crystal; symmetry; case; experiment; method; result
ZrGeTe3; R-3; neutral Ge vacancy, Ge-rich; -; r2SCAN+rVV10; formation energy -1.20 eV
ThCr2Si2-type SrCo2P2; -; -; volume = 16.71 Å³/atom (diffraction); r2SCAN+rVV10; volume 16.3 Å³/atom